## CaO6Zn5 [P3m1]
LAK results
remark: doubtful: it includes the strain energy of another functional's geometry
ΔEf: -1.96 eV/atom

## Zn2HgSSe2 [Cmc21]
SCAN0 results
calculated energy band gap: 2.53 eV

## Au5Cr [Pm]
BEEF-vdW results
magnetic moment per atom: 0.00 μ_B/atom

## delafossite CuInO2 [R-3m]
LDA results
mean atomic volume: 13.4 Å³/atom
measured: volume 13.60 Å³/atom (diffraction)